Compound	Symmetry	System	Theory	Remark	Mean atomic volume [Å^3/atom]	measured
CoSrSi6	P4/mmm	-	DFT-r2SCAN	-	16.3	-
VNaI3	P63/mmc	-	DFT-PBEsol	not the ground state	34.8	-
HgNa2SiS3Se	Cm	-	DFT-r2SCAN	-	23.4	-
PbCl2 (plumbous chloride)	P21/m	(100) in-plane biaxial strain of +1.5%	LAK	-	31.1	unstrained PbCl2 (Pnma): volume = 25.91 Å³/atom (diffraction)
Mg3N2 (trimagnesium dinitride)	P-3m1	-	mBEEF	-	11.3	-
TaLaCa2O6	R-3	pressure: 5 GPa	DFT-HSE06	-	14.0	-
AuSr2P	Fm-3m	-	DFT-r2SCAN	-	26.5	-
B19 IrMo	-	-	DFT-PBEsol	-	14.5	volume = 14.64 Å³/atom (diffraction)
SbInTe3	P21/m	-	DFT (LDA)	-	31.2	-
kesterite copper zinc tin selenide	I-4	(100) in-plane biaxial strain of +1%	vdW-DF3-opt1	-	23.1	unstrained Cu2ZnSnSe4 (I-42m): volume = 22.93 Å³/atom (diffraction)
Mo2S2SeTe	Cm	(100) in-plane biaxial strain of +2%	rVV10	-	21.5	-
La2MgO4	Imma	-	r2SCAN+D3(BJ)-ATM	-	15.7	-